DFT results

chalcostibite-type CuSbSe2 | r²SCAN+rVV10 | enthalpy of formation -0.25 eV atom⁻¹ [lab value: formation enthalpy -98.49 kJ/mol (powder, 298 K, EMF)]
Ag4Hg4V3O12(AsO4) (space group Pm) | DFT (r2SCAN) | enthalpy of formation -1.29 eV atom⁻¹
Ba2N (space group No. 164) | r²SCAN+rVV10 | enthalpy of formation -0.64 eV atom⁻¹
Cs2AlAsS (space group No. 12) | HSE06+D3 | enthalpy of formation -1.06 eV atom⁻¹
zircon-type HfSiO4 | DFT (PBEsol) | enthalpy of formation -3.25 eV atom⁻¹ [lab value: formation enthalpy -2050 kJ/mol, or -3.542 eV/atom (powder, 298 K, drop solution calorimetry)]
KZn8GaAl10S24 (space group No. 1) | hybrid DFT (HSE06) | enthalpy of formation -1.12 eV atom⁻¹
HgZn2Se3 (space group No. 9) | r²SCAN+rVV10 | enthalpy of formation -0.62 eV atom⁻¹
MgRuSi (space group No. 129) | DFT (LDA) | enthalpy of formation -0.49 eV atom⁻¹
KSrHfTaN4 (space group No. 129) | DFT (r2SCAN) | enthalpy of formation -1.32 eV atom⁻¹
Cu2BeSiTe4 (space group Pmn21) | r²SCAN+rVV10 | enthalpy of formation -0.17 eV atom⁻¹
NaCu2Ta4O12 (space group No. 115) | DFT (r2SCAN) | enthalpy of formation -2.57 eV atom⁻¹
Ta2W6CoAl (space group No. 123) | DFT (r2SCAN) | enthalpy of formation 0.04 eV atom⁻¹